Q: What does rev-vdW-DF2 give for AuCl$_3$ [P2$_1$/c, No. 14]?
A: The atomic volume is 25.9 Å³ per atom.
In the lab, it shows a volume of 26.81 Å³/atom (diffraction).

Task: estimate the DFT-PBEsol result for Co$_5$Mo$_3$ [P4/mmm, No. 123] (remark: doubtful: it relaxed to a cell whose proportions differ from the given one's by over 8%).
Answer: atomic volume 12.1 Å³ per atom

Q: What does SevenNet-0 (machine-learned potential) give for RhCo$_5$Ni$_4$ [P3m1, No. 156]?
A: The atomic volume is 11.5 Å³ per atom.

Task: estimate the DFT (r2SCAN) result for Mn$_2$Hg$_2$SeTe$_3$ [Cm, No. 8].
Answer: atomic volume 32.2 Å³ per atom

Q: What does SevenNet-0 (machine-learned potential) give for Zr$_6$CuBi$_2$ [P-62m, No. 189]?
A: The atomic volume is 22.7 Å³ per atom.

Task: estimate the DFT (r2SCAN) result for Mo$_2$NiCuAl$_4$ [Amm2, No. 38].
Answer: atomic volume 13.7 Å³ per atom

Q: What does r²SCAN50 give for ordered In$_{0.75}$Ga$_{0.25}$As [Amm2, No. 38]?
A: The atomic volume is 27.4 Å³ per atom.

Q: What does r²SCAN+D3(BJ) give for C10H8Br2Cl2N2Pd [P-1]?
A: The atomic volume is 13.7 Å³ per atom.
As measured, C10H8Br2Cl2N2Pd (P-1) has a volume of 14.00 Å³/atom (150 K, diffraction).

Q: What does DFT (LDA) give for Sr4Te3 [R-3m] (-0.8% uniaxial strain along [1-100])?
A: The atomic volume is 37.7 Å³ per atom.

Task: estimate the r²SCAN+D3(BJ) result for C$_{20}$H$_8$Cl$_4$N$_2$ [P2$_1$/c, No. 14] (at 4 gigapascals).
Answer: atomic volume 9.8 Å³ per atom
In experiments on C20H8Cl4N2 (P21/c) at ambient pressure, the volume is 11.88 Å³/atom (150 K, diffraction).

Task: estimate the vdW-DF3-opt2 result for CdO [P6$_3$mc, No. 186] (at 8 gigapascals).
Answer: atomic volume 15.5 Å³ per atom
Experiment gives CdO (Fm-3m) at ambient pressure a volume of 12.94 Å³/atom (diffraction).

Task: estimate the PET-OMAD-S (machine-learned potential) result for ordered HfTe$_{0.25}$Se$_{0.75}$ [C2, No. 5] (-1.6% isotropic strain within the (010) plane).
Answer: atomic volume 19.6 Å³ per atom

Task: estimate the DFT (r2SCAN) result for TaGe$_2$ [P6$_2$22, No. 180].
Answer: atomic volume 16.0 Å³ per atom
As measured, it has a volume of 15.79 Å³/atom (diffraction).

Q: What does DFT (r2SCAN) give for AuNiSn$_4$ [I-4m2, No. 119]?
A: The atomic volume is 22.6 Å³ per atom.

Q: What does r²SCAN+rVV10 give for ordered Ta$_{0.25}$Nb$_{0.75}$C [P2$_1$/m, No. 11] (at 3 gigapascals)?
A: The atomic volume is 11.2 Å³ per atom.

Task: estimate the DFT (r2SCAN) result for ordered Sc$_{0.25}$Ga$_{0.75}$N [P-43m, No. 215].
Answer: atomic volume 12.1 Å³ per atom